Calculated properties

With HSE06+D3, we obtain for MnIn₂F₆ [P-1] a calculated band gap of 3.65 eV.
Calculations on Sr₂DyMoO₆ [P2₁/c] with hybrid DFT (HSE06) (remark: 4f levels left out) yield a calculated band gap of 1.18 eV.
With hybrid DFT (HSE06), we obtain for ScIn3S6 [R3] a calculated band gap of 2.31 eV.
With hybrid DFT (HSE06), we obtain for Li₄Ca₂MgGe₂N₆ [C2/m] a calculated band gap of 4.16 eV.
With hybrid DFT (HSE06), we obtain for ν-dysprosium orthoborate (remark: 4f levels left out) a calculated band gap of 7.28 eV.
With DFT (r2SCAN), we obtain for ZrAl₄C₄ [P-3m1] a calculated band gap of 0.00 eV.
Calculations on chalcopyrite zinc silicon diarsenide with evGW0 yield a calculated band gap of 1.98 eV. In the lab, it shows a band gap of 1.7 eV.
Calculations on cerium(IV) orthosilicate (CeSiO₄) [I4₁/amd] with hybrid DFT (HSE06) yield a calculated band gap of 3.19 eV.
With hybrid DFT (HSE06), we obtain for CdI2-type vanadous chloride a calculated band gap of 4.33 eV.
With r2SCANh, we obtain for NaAgGa₂O₄ [I-4] a calculated band gap of 2.18 eV.
Calculations on Er₃CuAl₃Ge₂ [P-62m] with DFT (r2SCAN) (remark: 4f levels left out) yield a calculated band gap of 0.00 eV.
Calculations on RhAg₇ [Fm-3m] with DFT (r2SCAN) yield a calculated band gap of 0.00 eV.